Calculated properties

formula & symmetry & case & theory & remark & result & expt. \\
\hline
CrPt$_{5}$ & Pm & +2.4% [010] uniaxial strain, lateral dimensions fixed & r²SCAN & - & calculated E$_{g}$ 0.00 eV & - \\
Fe2Al3 & P-3m1 & on the lattice of Fe2Ga3 & HSE06 & - & calculated E$_{g}$ 0.00 eV & - \\
Ta$_{2}$Nb$_{2}$SiC$_{2}$ & R3m & +2.4% biaxial (0001) strain at constant perpendicular cell length & PBEsol & - & density of states within about 0.2 eV of the Fermi energy 0.607 states/eV per atom; mean in-plane stress σ$_{∥}$ (positive = tensile) 10.71 GPa & - \\
IrCo5 & P-62m & +3.6% shear strain between [1-100] and [0001] & r²SCAN-L & - & density of states within about 0.2 eV of the Fermi energy 0.948 states/eV per atom; spin polarization ratio near the Fermi energy -38.15 %; maximum local spin moment 1.746 Bohr magnetons & - \\
Sc$_{2}$Sb$_{4}$O$_{8}$BrCl & I4/mmm & - & PBEsol & without LO-TO splitting & highest optical phonon frequency at Γ 597 cm-1 & - \\
Ti$_{5}$Mo$_{4}$Fe & P4/mmm & - & SevenNet-l3i5 (machine-learned potential) & without LO-TO splitting & highest optical phonon frequency at Γ 274 cm-1 & - \\
ZrNb$_{2}$Si$_{2}$C$_{5}$ & P3m1 & - & r²SCAN & - & density of states within about 0.2 eV of the Fermi energy 0.330 states/eV per atom & - \\
K$_{2}$ThCu$_{2}$S$_{4}$ & C2/m & - & HSE06 & - & calculated E$_{g}$ (direct) 2.104 eV & optical gap 2.17 eV (at an unstated temperature, by optical spectroscopy) \\